- rock-salt SrTe [Fm-3m]: HSE03 calculated smallest direct gap 3.035 eV; vs lab value: smallest direct gap 3.6 eV (optical spectroscopy)
- trigonal ScCu2GaO4 [P-3m1]: GW (G0W0@PBE) calculated smallest direct gap 2.573 eV
- rock-salt zinc oxide: GW (G0W0@PBE) calculated smallest direct gap 3.262 eV; vs lab value: ZnO (P63mc): band gap 3.34 eV
- orthorhombic Nb2O5 (niobium(V) oxide) [Pmmn]: r2SCAN calculated smallest direct gap 3.423 eV; vs lab value: Nb2O5 (orthorhombic, Pbam): band gap 3.5 eV